Simulation summary

As measured, FeSO4 (phase not stated) has a formation enthalpy of -928.4 kJ/mol, or -1.604 eV/atom (298 K). r2SCAN0 predicts that orthorhombic iron(II) sulfate (FeSO4) [Pnma, No. 62] has an E_form of -1.74 eV/atom.
When PbSO4 (Pnma) is measured, the formation enthalpy is -919.94 kJ/mol (anglesite, 298 K). r2SCANh predicts that anglesite (PbSO4) [Pnma] has an E_form of -1.59 eV/atom.
In the lab, MoI2 (Cmce) shows a formation enthalpy of -0.363 eV/atom. r2SCAN+D4 gives orthorhombic molybdenum diiodide (MoI2) [Cmce, No. 64] an E_form of -0.45 eV/atom.
BLYP gives monoclinic Mg7Si4O16H2 [C2, No. 5] an E_form of -2.69 eV/atom.
r2SCAN+D4 gives trigonal lead germanate (Pb5Ge3O11) [P3, No. 143] an E_form of -1.60 eV/atom.
r²SCAN predicts that Y3Sc2Al3O12 [Ia-3d] has an E_form of -3.70 eV/atom.
Measurements on Sn5Cu6 (C2/c) find a formation enthalpy of -77.4 kJ/mol, or -0.07293 eV/atom (η', 298 K). MS2 predicts that monoclinic Sn5Cu6 [C2/c, No. 15] has an E_form of -0.04 eV/atom.
When SrPbO3 (Pnma) is measured, the formation enthalpy is -949.4 kJ/mol (powder, 298.15 K, isoperibol solution calorimetry in 6M HCl). r2SCAN+rVV10, corrected for spin-orbit coupling predicts that orthorhombic SrPbO3 [Pnma] has an E_form of -1.95 eV/atom.
B3LYP gives alpha-bismuth tantalate an E_form of -2.41 eV/atom.
HSEsol gives alpha-Zn2BaAs2 [Pnma, No. 62] an E_form of -0.83 eV/atom.
r2SCAN+D3 predicts that orthorhombic Ba4B11O20F [Cmc21, No. 36] has an E_form of -2.92 eV/atom.
Experimentally, SrSe (Fm-3m) has a formation enthalpy of -385.8 kJ/mol (298 K). revTPSS predicts that rock-salt strontium selenide has an E_form of -2.19 eV/atom.
Experiment gives AlPd (phase not stated) a formation enthalpy of -180 kJ/mol. rev-vdW-DF2 gives B2 AlPd [Pm-3m, No. 221] an E_form of -0.87 eV/atom.
r2SCAN0 gives trigonal catangasite (Ca3Ga3TaSi2O14) [P321, No. 150] an E_form of -2.96 eV/atom.
When IrY (Pm-3m) is measured, the formation enthalpy is -132 kJ/mol (powder, direct synthesis calorimetry at 1473 K). HSEsol predicts that B2 IrY has an E_form of -0.89 eV/atom.
DFT-LDA gives orthorhombic ZrCuCsS3 [Cmcm, No. 63] an E_form of -1.39 eV/atom.
HSE gives livingstonite HgSb4S8 an E_form of -0.23 eV/atom.
As measured, MgAg (Pm-3m) has a formation enthalpy of -37 kJ/mol. rVV10 gives B2 MgAg [Pm-3m] an E_form of -0.24 eV/atom.
HSE06+D3 gives brownmillerite-type Co2Sr2O5 [Ima2, No. 46] an E_form of -2.13 eV/atom.
HSE06+D3 predicts that tetragonal Sn2RbBr5 [I4/mcm, No. 140] has an E_form of -1.15 eV/atom.
revPBE+D3 gives Hf2SnC MAX phase [P63/mmc] an E_form of -0.84 eV/atom.
Measurements on ICl (P21/c) find a formation enthalpy of -8.44 kcal/mol (α, 298 K). rVV10 gives ICl [P21/c] an E_form of -0.26 eV/atom.
Experimentally, CsPbI3 (Pnma) has a formation enthalpy of -538.9 kJ/mol (solution calorimetry in DMSO). vdW-DF2 predicts that γ-CsPbI3 [Pnma] has an E_form of -1.11 eV/atom.
revPBE+D3 gives L21 SnCuRh2 an E_form of -0.39 eV/atom.